Q: What does r2SCAN give for Al1 Co2 Ge2 [P-3m1]?
A: The bulk modulus is 152 GPa.

Task: estimate the r2SCAN result for Ac2RuO6 [P21/c].
Answer: bulk modulus 77 GPa

Task: estimate the r2SCAN result for Cu(BF4)F [C2/c].
Answer: bulk modulus 24 GPa

Task: estimate the r2SCAN result for Cd2 O1 Te1 [I-42d].
Answer: bulk modulus 66 GPa

Task: estimate the r2SCAN result for Hg1 Tl1 Y2 [Fm-3m].
Answer: bulk modulus 68 GPa

Task: estimate the r2SCAN+rVV10 result for Sr3In4Pb [Cmcm].
Answer: bulk modulus 39 GPa

Task: estimate the r2SCAN result for Ca1 Fe1 Si1 [P4/nmm].
Answer: bulk modulus 63 GPa

Task: estimate the LDA result for Al1 Rh6 Ti5 [Immm].
Answer: bulk modulus 226 GPa

Q: What does r2SCAN give for tetragonal Zr2Cu?
A: The bulk modulus is 114 GPa.

Task: estimate the r2SCAN result for Au2 La5 [C2/c].
Answer: bulk modulus 37 GPa

Task: estimate the r2SCAN result for Ag5 Y2 [Ibam].
Answer: bulk modulus 82 GPa

Q: What does PBEsol give for ZrB12 (zirconium dodecaboride) [Fm-3m]?
A: The bulk modulus is 241 GPa.
Experimentally, ZrB12 (Fm-3m) has a bulk modulus of 234 GPa (from elastic constants measured at low temperature).

Task: estimate the PBEsol result for rock-salt thorium mononitride [Fm-3m].
Answer: bulk modulus 193 GPa
Experimentally, ThN (Fm-3m) has a bulk modulus of 175 GPa (NaCl-type, synchrotron XRD).

Q: What does r2SCAN+rVV10 give for K1 Sc1 Te2 [R-3m]?
A: The bulk modulus is 35 GPa.

Task: estimate the r2SCAN+rVV10 result for Mg7 Tl5 [Cmmm].
Answer: bulk modulus 41 GPa

Task: estimate the r2SCAN result for ZrPtGa [P-62c].
Answer: bulk modulus 170 GPa

Q: What does r2SCAN give for Cu1 Ir2 Sc3 [P-3m1]?
A: The bulk modulus is 148 GPa.

Task: estimate the r2SCAN result for PdTi15S32 [R3m].
Answer: bulk modulus 51 GPa

Task: estimate the r2SCAN result for Ag1 Hf7 O16 [P1].
Answer: bulk modulus 208 GPa

Task: estimate the r2SCAN+rVV10 result for Cu1 Ru1 Sc2 [P4/mmm].
Answer: bulk modulus 119 GPa

Task: estimate the PBEsol result for O4 S5 U5 [I4/mmm].
Answer: bulk modulus 104 GPa

Task: estimate the r2SCAN+rVV10 result for Be2 Mg1 N2 [P-3m1].
Answer: bulk modulus 200 GPa

Task: estimate the r2SCAN+rVV10 result for alpha-Bi2O2(SeO3) [Aem2].
Answer: bulk modulus 51 GPa

Q: What does r2SCAN+U give for CrTaO4 (chromium tantalate) [Cmmm]?
A: The bulk modulus is 237 GPa.
As measured, CrTaO4 (alloy, P42/mnm) has a bulk modulus of 181 GPa.

Task: estimate the r2SCAN result for Al6 Hf1 Ta1 [P4/mmm].
Answer: bulk modulus 128 GPa

Task: estimate the r2SCAN+rVV10 result for Ba1 Cs4 I6 [R-3c].
Answer: bulk modulus 11 GPa

Q: What does r2SCAN+rVV10 give for Ag6 Ga2 Sr1 [P4/mmm]?
A: The bulk modulus is 80 GPa.

Q: What does r2SCAN give for Fe1 O32 Y15 [Cm]?
A: The bulk modulus is 152 GPa.

Q: What does r2SCAN+rVV10 give for O3 Rb4 Sn1 [Pbca]?
A: The bulk modulus is 27 GPa.

Q: What does r2SCAN+rVV10 give for Nb1 Ni1 Os1 [P63/mmc]?
A: The bulk modulus is 291 GPa.

Q: What does r2SCAN give for petedunnite (CaZnSi2O6) [C2/c]?
A: The bulk modulus is 118 GPa.
When CaZnSi2O6 (C2/c) is measured, the bulk modulus is 109.6 GPa (single crystal, high-pressure single-crystal X-ray diffraction).

Task: estimate the r2SCAN result for Ge1 Y1 Zn1 [P63/mmc].
Answer: bulk modulus 85 GPa